Computed values

r²SCAN+U predicts that USiO$_4$ (space group I4$_1$/amd) has a magnetic moment of 0.00 μB per atom. r²SCAN gives Co$_2$TeSe$_3$ (space group P2$_1$) a shear modulus of 52 GPa and a tensile modulus of 128 GPa. r²SCAN gives Cr$_2$S$_3$ (space group Pnma) a magnetic moment of 0.00 μB per atom. r²SCAN+D4 predicts that Hg$_9$O$_6$Br$_2$ (space group P$\bar{1}$) has a V/N of 19.5 Å3/atom. r²SCAN+rVV10 gives CuCsF$_3$ (space group P4/mbm) a magnetic moment of 0.00 μB per atom. r²SCAN predicts that L12 Pt$_3$Ti has a V/N of 15.1 Å3/atom. In experiments on Pt3Ti (Pm-3m), the volume is 14.80 Å³/atom (diffraction). GGA-PBE predicts that AlBeLi$_2$ (space group F$\bar{4}$3m) has an E$_f$ of -0.03 eV atom⁻¹. r²SCAN+rVV10 gives BePtMg$_2$ (space group P6$_3$/mmc) an E$_f$ of -0.51 eV atom⁻¹. GGA-PBE predicts that NiFeGaO4 (space group Imma) has a maximum on-site magnetic moment of 3.41 Bohr magnetons, a J$_s$ of 0.48 T and an energy by which FM order is favored over the best competing order of -260 meV per magnetic atom. r²SCAN with spin-orbit coupling predicts that chalcopyrite ZnSiAs2 (space group I-42d) has a spin-orbit split-off energy Δ$_{SO}$ (r2SCAN) of 0.284 eV, a VB-edge spin splitting Δ$_v$ from r2SCAN of 4 meV, a valence-band-edge Rashba constant calculated with r²SCAN of 0.23 eV Å, a uniaxial share of the spin texture around the valence band maximum, calculated with r2SCAN of 50 % and a r²SCAN-calculated overall uniaxial share of spin polarisation at the valence band edge of 50 %. r²SCAN predicts that CsNaZrSe3 (space group Cmcm) has a shear modulus of 14 GPa and a tensile modulus of 34 GPa. r²SCAN predicts that KSbO$_3$ (space group I2$_1$3) has a magnetic moment of 0.00 μB per atom. r²SCAN+rVV10 predicts that NaBiMn2O6 (space group R3) has a D$_{calc}$ of 6.25 g cm⁻³, a decomposition energy (negative if stable) of 37 meV/atom and an energy of cohesion of 4.65 eV atom⁻¹. r²SCAN predicts that Zn$_5$Ni$_5$Ca$_2$ (space group Cmmm) has an E$_f$ of -0.27 eV atom⁻¹. r²SCAN+rVV10 gives HfGeF$_8$ (space group C2/c) a theoretical minimum direct energy gap of 6.44 eV. r²SCAN gives MgTi2O4 (space group Fd-3m) a V/N of 10.9 Å3/atom.